Calculated properties

formula & symmetry & case & method & remark & mean atomic volume [A^3/atom] & experiment \\
\hline
PbGe & P6₃/mmc & pressure: 4.5 GPa & r²SCAN & - & 24.6 & - \\
ZrGe₂Si₃N₈ & C2 & - & SevenNet-0 (machine-learned potential) & - & 11.3 & - \\
Li2MgGa & P63/mmc & - & r²SCAN & - & 19.0 & - \\
Ni₂AlAs & Pmn2₁ & - & MACE-MPA-0 (machine-learned potential) & - & 13.5 & - \\
ZrSi₄GeN₈ & I-4 & - & r²SCAN & - & 10.7 & - \\
LiMg₄As₃ & P-6m2 & - & PET-OMAD-S (machine-learned potential) & - & 21.2 & - \\
Ga₃As₂Sb & I-4m2 & - & SevenNet-l3i5 (machine-learned potential) & - & 25.6 & - \\
MnFe2Ni & P4mm & - & PBE & - & 10.8 & - \\
Pb₃C₂Ge & P3m1 & +1.5% [0001] uniaxial strain & PBE & - & 24.1 & - \\
CuAl & Pm-3m & - & EAM (force field) & - & 14.0 & CuAl (C2/m): volume = 14.03 Å³/atom (diffraction) \\
Ca2Si3C & R32 & -2.4% uniaxial strain along [1-100] & PET-MAD-S 1.6 (machine-learned potential) & - & 17.5 & - \\
Pt₆ZnSn & P4/mmm & - & MACE-MPA-0 (machine-learned potential) & - & 15.9 & - \\
YBi₂O₄Cl & P4/mmm & biaxially strained by +1.5% in the (110) plane & PET-OMat-S+D3(BJ) (machine-learned potential) & - & 17.0 & unstrained YBi2O4Cl (P4/mmm): volume = 16.46 Å³/atom (diffraction) \\
TaW₃Mo₂ & Amm2 & - & EAM (force field) & - & 16.1 & - \\
Mo₂RuCo & P4/mmm & - & PBEsol & - & 13.4 & - \\
IrCo₇ & P-6m2 & - & PET-OMat-S (machine-learned potential) & - & 11.5 & - \\
TiCoSi & P-62m & biaxially strained by -3% in the (0001) plane & PBEsol & - & 12.2 & - \\
Cd6Hg2S3Se5 & R3m & - & PBEsol & - & 21.5 & - \\
rutile magnesium difluoride & P4₂/mnm & biaxially strained by -2% in the (001) plane & SevenNet-0 (machine-learned potential) & - & 11.0 & unstrained MgF2 (P42/mnm): volume = 10.88 Å³/atom (diffraction) \\
beta-copper monochloride & - & - & GFN1-xTB (tight binding) & - & 20.9 & volume = 21.25 Å³/atom (diffraction) \\
In3As2Sb & I-4m2 & - & PBEsol & - & 30.1 & - \\
Li2Co3NbO8 & R-3m & - & PET-MAD-S 1.6+D3(BJ) (machine-learned potential) & - & 9.5 & - \\
Nd₂CoO₄ & Fmmm & - & rigid-ion Morse (force field) & not the ground state & 13.6 & - \\
Mg₂AsCl & R3m & biaxially strained by -1.5% in the (0001) plane & PBEsol & - & 25.7 & - \\
AuCu3-type LaPb₃ & - & - & PET-OMat-S (machine-learned potential) & - & 30.9 & volume = 29.52 Å³/atom (diffraction) \\
TiVO₃ & R3c & - & LDA & not the ground state & 9.6 & - \\
NbO₂ (niobium(IV) oxide) & I4₁/amd & -1% [110] uniaxial strain & PET-MAD-S 1.6 (machine-learned potential) & - & 11.9 & unstrained NbO2 (I41/a): volume = 11.68 Å³/atom (diffraction) \\
Au₃InBi & P2/m & biaxially strained by -3% in the (001) plane & PBEsol & - & 22.1 & - \\
As₂SbTe₂S & P-3m1 & - & PBE & - & 25.3 & - \\
Al₃B₅N₈ & P3m1 & - & PBE+D3(BJ) & - & 9.7 & - \\
hcp Cu & P63/mmc & +1% uniaxial strain along [11-20] & EAM (force field) & - & 11.8 & unstrained Cu (Fm-3m): volume = 11.81 Å³/atom (diffraction) \\
ordered Sn₀.₅Ge₂.₅N₄ & R-3m & biaxially strained by -1.6% in the (11-20) plane & MACE-MPA-0 (machine-learned potential) & - & 10.6 & - \\